Crystal & Space group & Case & Method & Result & experimental value \\
\hline
InSbSe & C2/m & - & r2SCAN+rVV10 & D_calc 5.61 g/cm3; E_hull (compound itself excluded from the hull) 22 meV atom⁻¹; cohesive energy per atom 3.13 eV atom⁻¹ & - \\
MnF3 & C2/c & - & r2SCAN+rVV10 & enthalpy of formation -2.87 eV atom⁻¹ & formation enthalpy -261 kcal/mol (298.15 K) \\
Au2Ge & Pbcn & (1 1 0) surface & r²SCAN & r2SCAN molecular adsorption energy of NH3 -0.41 eV & - \\
CsNaTiO3 & Cmcm & H in an interstitial position (H_i) & the study of a defect (r2SCAN, against HSE06's band edges) & E_f(defect) at EF = (EV + EC)/2 for the most favorable chemical potentials 0.96 eV & - \\
Mg2Co3Si & P63/mmc & (11-22) surface & r²SCAN & surface energy σ 1.84 J m-2 & - \\
Y3CuGe3 & C2/m & - & r²SCAN & K0 88 GPa & - \\
Ti3CuGa2 & Cmmm & - & r²SCAN & elongation of the equilibrium crystal shape 1.16; degree of flatness of the equilibrium particle shape 1.06; weighted surface energy of the Wulff shape 1.763 J m-2; ΔEf (5 nm particle) -0.195 eV atom⁻¹; sphericity (Wulff construction) 0.92 & - \\
L10 CoPt & P4/mmm & - & r²SCAN & magnetization M 1.23 μB per atom & net moment 1.2 μB/atom \\
K2Sr3Br8 & C2/m & - & r²SCAN & K0 13 GPa & - \\
Zn3In2O6 & P1 & - & r²SCAN & D_calc 6.26 g/cm3; E_hull (compound itself excluded from the hull) 42 meV atom⁻¹; cohesive energy per atom 4.08 eV atom⁻¹ & - \\
Ta5Ga2Si & I4/mcm & - & r²SCAN & K0 210 GPa & - \\
Hg4GeS6 & Cc & - & HSE06 & average volume per atom 24.5 Å³ per atom & - \\
Zr3Ti2Ga3 & P63/mcm & - & r²SCAN & calculated bandgap 0.00 eV & - \\
YBi7Ti16O44 & P1 & - & r2SCANh & magnetization M 0.00 μB per atom & - \\
CuHgF5 & C2/m & - & r²SCAN & calculated bandgap 0.85 eV & - \\
Na2Ni2B12O21 & C2/c & - & r²SCAN & elastic shear modulus 45 GPa; modulus of elasticity 109 GPa & - \\